Calculated properties

Measurements on CdGa2Se4 (I-4) find a volume of 25.28 Å³/atom (diffraction). According to MACE-MPA-0 (machine-learned potential), CdGa₂Se₄ [P-42m, #111] has a cell volume per atom of 27.4 A^3/atom.

At the GGA-PBEsol level, Ga₂PAs [Pmn2₁, #31] shows a cell volume per atom of 21.3 A^3/atom.